Simulation summary

compound; symmetry; case; method; remark; result; measured
Cu2HgSnTe3Se; Cm; -; optPBE-vdW; -; energy of mixing from Cu2HgSnTe4 and Cu2HgSnSe4 in the I-42m structure 5.606 meV/atom; -
ordered Cd0.25Hg0.25Zn0.5Te; P-4m2; -; PBEsol+D3; -; volume 29.7 Å³/atom; -
CsRbNaP (cesium rubidium sodium phosphide); P6_3mc; -; PBEsol; -; bulk modulus 12 GPa; -
ordered BaMg0.5Cd0.5Zn2Au2; C2/m; using the Ba2MgInAu4Zn4 cell parameters; PBEsol; -; lowest optical phonon at the zone centre (negative if imaginary) 41.60 cm⁻¹; -
MgAu3B (magnesium gold boride); Pm-3m; -; PBEsol; -; lowest optical phonon at the zone centre (negative if imaginary) -54.82 cm⁻¹; -
CdMg2SeTe2; C222; -; r2SCAN; -; electron effective mass 0.14 m_e; -
chalcopyrite silver indium selenide; -; under uniaxial strain of -4.5% in the [110] direction, other dimensions fixed; r2SCAN; without LO-TO splitting; highest zone-center phonon 221 cm-1; unstrained AgInSe2 (I-42d): highest zone-centre phonon = 219 cm⁻¹ (single crystal, polarised far-infrared reflectivity at room temperature)
Ge3Se4O2; P1; +2.4% biaxial strain in the (010) plane; GW (G₀W₀@r²SCAN); -; theoretical band gap 2.53 eV; -